{"formula": "ZnSc2S4", "sg": "Fd-3m", "xc": "r2SCAN+rVV10", "ρ [g/cm³]": 3.29, "energy above the lowest-energy combination of other phases [meV/atom]": 2, "cohesive energy per atom [eV per atom]": 5.06}
{"formula": "Ca2B2O5", "sg": "P212121", "xc": "DFT (r2SCAN)", "ρ [g/cm³]": 2.79, "energy above the lowest-energy combination of other phases [meV/atom]": -2, "cohesive energy per atom [eV per atom]": 6.48, "lab value": "Ca2B2O5 (P21/c): density 2.85 g/cm³"}
{"formula": "Ce3Ta2N6", "sg": "I4/mmm", "xc": "DFT (r2SCAN)", "atomic volume [Å^3/atom]": 14.6}
{"formula": "SrAg2Bi2", "sg": "P4/nmm", "case": "(112)-oriented surface", "xc": "DFT (r2SCAN)", "E_ad of O using r²SCAN [eV]": 0.453, "ΔE_OOH* (r2SCAN) [eV]": 2.57, "ΔE(O*) − ΔE(OOH*) computed with r2SCAN [eV]": -2.12}
{"formula": "CdBe2Se3", "sg": "Fdd2", "xc": "DFT (r2SCAN)", "E_form [eV per atom]": -0.83}
{"formula": "Mg2Zn3SeS4", "sg": "Cm", "xc": "DFT (r2SCAN)", "net spin moment [Bohr magnetons per atom]": 0.00}
{"formula": "Ba7In3O2", "sg": "I4/mmm", "xc": "DFT (r2SCAN)", "E_form [eV per atom]": -1.20}
{"formula": "Al15Si8BiSe8", "sg": "C2", "xc": "r2SCANh", "net spin moment [Bohr magnetons per atom]": 0.00}
{"formula": "TiTaMo", "sg": "C2/m", "xc": "r2SCAN+rVV10", "bulk elastic modulus [GPa]": 193}
{"formula": "ZnBe3Se4", "sg": "P-43m", "case": "neutral Se monovacancy", "xc": "DFT (r2SCAN)", "vacancy-induced Δμ_tot [μB]": 0.00}
{"formula": "HfTaPd6", "sg": "P4/mmm", "xc": "DFT (r2SCAN)", "ρ [g/cm³]": 13.34, "energy above the lowest-energy combination of other phases [meV/atom]": 29, "cohesive energy per atom [eV per atom]": 5.52, "density of states at the Fermi energy [per eV per atom]": 0.33}
{"formula": "TbMgCo4", "sg": "F-43m", "xc": "DFT (r2SCAN)", "remark": "4f moments left out", "net spin moment [Bohr magnetons per atom]": 0.93, "lab value": "saturation moment per atom 0.4667 μB (powder, 10 K, saturation magnetization)"}